* orthorhombic ordered Sr1.5Ca1.5Zn in Pmmm, 1/1 superlattice: DFT-PBEsol density of states within about 0.4 eV of the Fermi energy 0.969 states/eV per atom
* trigonal Cs3RbK2Bi2 in P3m1: DFT-HSE06 lattice constant a 6.367 Å, unit-cell edge length c 12.10 Å, D_calc 3.832 g/cc, average nearest-neighbor distance 3.836 Å, mean nearest-neighbour (NN) distance of bismuth for a coordination number of 11 4.022 Å
* rhombohedral CuCNSe in R3m: PET-OMAD-S (machine-learned potential) shear modulus (VRH average) 14.18 GPa, Young's modulus E in the Hill approximation 38.56 GPa, elastic stiffness c11 51.42 GPa, elastic stiffness c12 28.79 GPa, elastic stiffness c13 31.46 GPa, elastic stiffness c33 181.8 GPa
* tetragonal ordered Fe3Si0.5Ge0.5 in P-4m2, 2/2 superlattice: PET-OMat-S (machine-learned potential) cell volume per atom 11.7 Å^3/atom
* Pt2Mo-type MoNi2 in Immm: DFT-r2SCAN D_calc 9.828 g/cc, average nearest-neighbor distance 2.524 Å, lattice constant a 2.592 Å, length of lattice vector b 3.641 Å, unit-cell edge length c 7.637 Å, mean nearest-neighbour (NN) distance of molybdenum for a coordination number of 12 2.575 Å
* hexagonal ordered IrSn0.5Ge0.5 in P-6m2, 3/3 superlattice: PET-OMat-S (machine-learned potential) ΔHf -0.21 eV atom⁻¹
* tetragonal CoSn2 in I4/mcm: DFT-PBEsol cell volume per atom 17.7 Å^3/atom [observed: volume = 18.42 Å³/atom (diffraction)]
* monoclinic ordered NiZr0.5Ti0.5 in Pm, 1/1 superlattice: PET-OMat-S (machine-learned potential) cell volume per atom 15.3 Å^3/atom
* cubic MgNbFe2 in Fm-3m: DFT (LDA) cell volume per atom 12.8 Å^3/atom
* orthorhombic CoGaGe in Pnma: DFT-PBEsol cell volume per atom 14.3 Å^3/atom
* monoclinic Pd6CuAuIn2 in C2, 1/1 superlattice: DFT-PBEsol density of states within about 0.4 eV of the Fermi energy 0.433 states/eV per atom
* hexagonal MgCrN2 in P63/mmc: PET-OMat-S (machine-learned potential) elastic stiffness c44 175.5 GPa, highest Gamma-point phonon wavenumber of the calculated cell 771.2 cm-1, isotropic Poisson ratio (VRH) 0.194, longitudinal sound velocity vl (polycrystalline) 9.846 km s⁻¹, polycrystalline transverse sound velocity 6.066 km s⁻¹, elastic Debye temperature θD 971.7 K
* Sc4AuAg2Cd in R-3m: DFT-r2SCAN cell volume per atom 20.2 Å^3/atom
* monoclinic OsRuN4 in P2/m, 1/1 superlattice: DFT-r2SCAN ΔHf 0.35 eV atom⁻¹
* tetragonal Tb2CuInC in P4/mmm: DFT-PBEsol magnetic moment per atom 2.48 μB/atom
* tetragonal CaCoAuSi2 in I-4m2: DFT-r2SCAN ΔHf -0.48 eV atom⁻¹
* Pt2Pd2SiGe in P4/nmm, 2 + 2 superlattice: DFT-PBEsol ΔHf -0.58 eV atom⁻¹
* monoclinic Ti2Ta2C3 in C2/m: PET-OMAD-S (machine-learned potential) ΔHf -0.84 eV atom⁻¹
* cubic LiCoIrSi in F-43m, 1/1 superlattice: DFT-r2SCAN density of states within about 0.4 eV of the Fermi energy 0.403 states/eV per atom, shear modulus (VRH average) 125.2 GPa, Young's modulus E in the Hill approximation 315.6 GPa, isotropic Poisson ratio (VRH) 0.260, longitudinal sound velocity vl (polycrystalline) 5.994 km s⁻¹, polycrystalline transverse sound velocity 3.413 km s⁻¹
* tetragonal CaRhSi in P4/nmm: DFT-r2SCAN cell volume per atom 19.6 Å^3/atom
* C15 TaCr2: DFT-r2SCAN density of states within about 0.4 eV of the Fermi energy 0.955 states/eV per atom
* orthorhombic MgSiAsP in I212121, 1/1 superlattice: DFT-r2SCAN ΔHf -0.47 eV atom⁻¹
* tetragonal LaCuAuGaGe in P-4m2, 2/2 superlattice: DFT-r2SCAN cell volume per atom 19.6 Å^3/atom
* orthorhombic ordered Sn0.5Ge0.5Se2 in P2221, 2/2 superlattice: DFT-r2SCAN (remark: doubtful) hole effective mass mh* harmonically averaged over directions 0.514 m_e